- Ga₂NbPO₈ (space group P4̄, no. 81): r2SCAN meta-GGA volume per atom 18 Å3/atom
- BaNiO₂ (space group P3₁21, no. 152): PET-OMat-S+D3(BJ) (machine-learned potential) volume per atom 17 Å3/atom; vs measured: BaNiO2 (Cmcm): volume 15.58 Å³/atom (diffraction)
- AuInTe₄ (space group P1̄, no. 2): DFT (PBEsol) volume per atom 28 Å3/atom
- Ta₂AgF₁₂ (space group P1̄, no. 2): r2SCAN+D3(BJ) volume per atom 14 Å3/atom; vs measured: volume 14.84 Å³/atom (diffraction)